| formula | space group | system | functional | remark | result | measured |
|---|---|---|---|---|---|---|
| TaNbSi2P2 | Pm | - | PBEsol | doubtful: the cell's symmetry or starting geometry may have kept it from a lower structure | volume per atom 16.2 Å3/atom | - |
| Mg3Hg2Se5 | I-4m2 | (001) plane strained biaxially by +0.75% | HSE06 | - | computed lowest direct bandgap 1.446 eV; E_strain 0.332 meV per atom; mean in-plane stress (negative in compression) 0.335 GPa | - |
| Cs2Cu2HfTe4 | C222 | - | B1WC | - | computed lowest direct bandgap 2.211 eV; median ħω of optical transitions 5.589 eV | - |
| RbLi2BrCl2 | Immm | ε_[010] = -1.6%, uniaxial | r2SCAN | - | E_strain 0.474 meV per atom; uniaxial stress (tension positive) -0.387 GPa | - |
| PtCo4Ni3 | Pmm2 | under biaxial strain of +2% in the (010) plane, other dimensions fixed | HISS | doubtful: the cells may be in different spin or electronic states, so their differences needn't come from the stated change | D(E) averaged from about 0.2 eV below to about 0.2 eV above EF 0.300 states/eV per atom; degree of spin polarisation around EF -29.84 %; highest spin magnetic moment among all atomic sites 2.304 Bohr magnetons | - |
| VMo2PtS8 | P2/m | in the unit cell of VMo2PtSe8 | r²SCAN+rVV10 | - | total magnetic moment per atom 0.11 μB per atom | - |
| BeAs2 | C2/c | +1.6% biaxial strain in the (001) plane, other dimensions held | MACE-MPA-0 (machine-learned potential) | - | E_strain 5.126 meV per atom; mean in-plane stress (negative in compression) 2.542 GPa | - |
| PbTiGeO5 | C2/c | - | AM05+U | - | computed lowest direct bandgap 2.302 eV | - |
| TiMo2Al2 | P4/mbm | (110) plane strained biaxially by -3.6% | HSE06 | - | volume per atom 14.5 Å3/atom | - |
| carbon dioxide | Pbcn | - | vdW-DF3-opt2 | - | volume per atom 14.1 Å3/atom | CO2 (Pa-3): volume 14.82 Å³/atom (150 K, diffraction) |
| TiPdNiAl | P-6m2 | (10-10) plane strained biaxially by +2% | r2SCAN | doubtful: the differences between the cells may be largely numerical noise or rounding | D(E) averaged from about 0.2 eV below to about 0.2 eV above EF 0.691 states/eV per atom | - |
| LaY2Co4Ga2 | C2/m | ε_[001] = +1.5%, uniaxial | PET-OMat-S (machine-learned potential) | - | volume per atom 18.3 Å3/atom | - |
| plutonium disilicide | Cmmm | - | HSE06 | doubtful: the cell isn't fully relaxed | computed band gap Eg 0.00 eV | - |
| 4H(b)-tantalum diselenide | - | (10-10) plane strained biaxially by -2.4% | rev-vdW-DF2 | - | volume per atom 20.9 Å3/atom | unstrained TaSe2 (P63/mmc): volume 21.67 Å³/atom (diffraction) |
| Cs5CoSO2 | P4/mmm | - | HSE06 | - | highest spin magnetic moment among all atomic sites 1.912 Bohr magnetons | - |
| Ag3P11 | Cm | - | r2SCAN | - | minimum distance from P to its nearest neighbors 2.178 angstrom | - |